| Formula | Space group | Case | Theory | Remark | Result | experimental value |
|---|---|---|---|---|---|---|
| orthorhombic palladium disulfide | - | two-dimensional structure, 1L | DFT (r2SCAN) | - | ionization potential 5.7 eV | - |
| monoclinic intermetallic Ag2CuSn | P2_1/m, no. 11 | (010) face, film thickness 9.1 Å | DFT (PBEsol) | doubtful: the k-mesh, or the interpolation on it, may be too coarse | density of states within about 0.2 eV of the Fermi level 0.276 states/eV per atom | - |
| SrCaCu10 | P6/mmm | neutral Ca-on-Cu antisite (site 1 of 3), 36-atom cell | DFT (PBE) | - | mean outward shift of the defect site's first shell of neighbours 0.153 Å; largest shift of a host atom 0.194 Å | - |
| trigonal lithium titanium sulfide LiTi3S6 | P-3m1, no. 164 | neutral S vacancy (V_S) (site 3 of 3), relative to the pure elements, supercell of 40 atoms | optB88-vdW | doubtful: it includes the strain energy of another functional's geometry | formation energy 4.0 eV | - |
| fluorite cadmium fluoride | Fm-3m, no. 225 | - | PET-MAD-S 1.6 (machine-learned potential) | - | volume 13 Å³/atom | volume = 13.03 Å³/atom (diffraction) |
| hexagonal gallium phosphide | - | - | DFT-LDA | - | formation energy -0.4 eV/atom | GaP (sphalerite, F-43m): formation enthalpy = -24.4 kcal/mol (298 K, dissociation pressure) |
| monoclinic indium gallium aluminum phosphide In2GaAlP4 | Cm, no. 8 | (010) face, film thickness 6.0 Å | DFT (r2SCAN) | - | ionization potential 5.6 eV | - |
| monoclinic tin platinum selenide SnPtSe4 | P2/m, no. 10 | two-dimensional structure, 2L | optB88-vdW | - | electron affinity 5.0 eV | - |
| orthorhombic ordered InP0.25Sb0.75 | Amm2, no. 38 | - | MACE-MPA-0 (machine-learned potential) | - | transverse speed of sound in a polycrystal 1.839 km/s; elastic Debye temperature 190.0 K | - |
| monoclinic W2Mo2S7Se | Cm, no. 8 | neutral W vacancy (V_W) (next to 4 S and 2 Se), 24 atoms/cell | GFN1-xTB (tight binding) | - | calculated gap between filled and empty levels 0.000 eV | - |
| cubic barium lead tin oxide BaPbSn2O6 | Fm-3m, no. 225 | - | DFT (PBEsol) | - | volume 14 Å³/atom | - |
| monoclinic Mg4SSeTe2 | Pm, no. 6 | Br-on-Se substitution (Br_Se), substitution level 1/4 | DFT (PBE) | - | lattice constant a 7.679 Å; lattice constant b 4.379 Å; lattice constant c 7.550 Å; mean distance from the doped site to its 4 nearest neighbours 2.919 Å; change in volume per atom 1.604 % | - |
| tetragonal intermetallic FeCoGaAl | P4mm, no. 99 | - | DFT (PBE) | - | lattice constant a 2.875 Å; lattice constant c 5.739 Å | - |
| antifluorite lithium sulfide | - | - | DFT (PBEsol) | - | mean electronic relative permittivity 3.965; long-wavelength refractive index (mean over directions) 1.991; birefringence (extraordinary less ordinary index) 0.000 | - |
| Al2Ga2Te2SeS | - | sheet | PBEsol+D3 | doubtful: it includes the strain energy of another functional's geometry | energy of mixing from Ga4Te2SeS and Al4Te2SeS as such sheets 0.009 meV/atom | - |
| monoclinic ordered Ge0.5Si0.5O2 | P2_1/c, no. 14 | (001) face, film thickness 7.0 Å | DFT (PBE) | - | surface energy 1.4 J/m2 | - |
| orthorhombic palladium nickel germanide PdNiGe2 | Pmn2_1, no. 31 | - | DFT (PBEsol) | - | lattice constant a 3.487 Å; lattice constant b 5.575 Å; lattice constant c 5.989 Å; density 8.852 g/cm³; mean distance to the nearest neighbour 2.406 Å; shortest distance between two atoms 2.399 Å | - |
| Pb4SnSe4Te | R3m | (11-20) surface, 6.5 Å film | hybrid DFT (HSE06) | - | calculated smallest direct gap 0.914 eV | bulk Pb4SnSe4Te (alloy, Fm-3m): band gap = 0.14 eV (300 K, handbook value) |
| GaAl2P3 | P1 | Zn substituting for Al (site 2 of 4), 1 in 8 | MACE-MPA-0 (machine-learned potential) | - | substitution energy 0.8 eV | - |
| theta-Al2Cu | I4/mcm, no. 140 | neutral Al antisite on the Cu site (Al_Cu), Al-rich environment, 24 atoms per supercell | DFT-LDA | doubtful: it includes the strain energy of another functional's geometry | formation energy 0.2 eV | - |
| monoclinic Al2InGa2P3As2 | Cm, no. 8 | - | DFT (PBE) | - | volume 23 Å³/atom | - |
| A15 niobium-germanium | - | Sb-on-Ge substitution (Sb_Ge), substitution level 1/8 | r²SCAN+rVV10 | doubtful | density of states within about 0.4 eV of the Fermi level 0.911 states/eV per atom | - |
| hexagonal Gd2O3 | P-3m1 | (0001) surface, 11.5 Å film | DFT-LDA | - | electron affinity 3.3 eV | Gd2O3 (Ia-3): electron affinity = 2.5 eV |
| monoclinic In3Ga2As3Sb2 | Cm, no. 8 | neutral In antisite on the Sb site (In_Sb) (next to 3 Ga and 1 In), 30 atoms/cell | DFT-LDA | - | calculated gap between filled and empty levels 0.000 eV | - |
| ZnSiN2 | R-3m | - | DFT-LDA | doubtful: it includes the strain energy of another functional's geometry | formation energy -0.9 eV/atom | - |
| monoclinic CdZn3SeSTe2 | Cm, no. 8 | - | Stillinger-Weber (force field) | - | shear modulus (Hill average) 29.56 GPa; Young's modulus (Hill average) 77.51 GPa; highest zone-centre vibration of the computed cell 404.3 cm⁻¹; energy of mixing from CdZn3Se2Te2 and CdZn3S2Te2 in the Cmm2 structure 0.893 meV/atom | - |
| monoclinic ordered Mg0.5Zn0.5O | Cm, no. 8 | neutral Zn vacancy (V_Zn), 32-atom supercell at +3% equibiaxial strain parallel to (11-20), pure elements as reservoirs | DFT (PBEsol) | - | formation energy 5.7 eV | - |
| trigonal scandium indium aluminum nitride ScInAlN3 | P3m1, no. 156 | neutral Sc vacancy (V_Sc), 24 atoms/cell | DFT (PBEsol) | doubtful: the moment doesn't fit the electron count, so bands are partly filled on this k-mesh | calculated widest gap near the Fermi level 1.671 eV; calculated gap between filled and empty levels 0.000 eV | - |
| tetragonal hafnium zirconium titanium nitride HfZrTi2N4 | I4/mmm, no. 139 | (100) face, film thickness 4.4 Å | DFT (PBE) | - | work function 1.9 eV | - |
| orthorhombic Si5CGe4 | Imm2, no. 44 | (100) face, film thickness 7.5 Å | DFT (PBE) | - | electron affinity 4.7 eV | - |
| orthorhombic Sr2Cu2SiGe | Pmm2, no. 25 | neutral interstitial Si (Si_i), 24 atoms/cell | DFT (PBEsol) | - | largest shift of a host atom 2.685 Å | - |
| orthorhombic ordered Zr0.5Ti0.5Si | Pmn2_1, no. 31 | (100) face, film thickness 7.4 Å | DFT-LDA | - | density of states within about 0.2 eV of the Fermi level 0.618 states/eV per atom | - |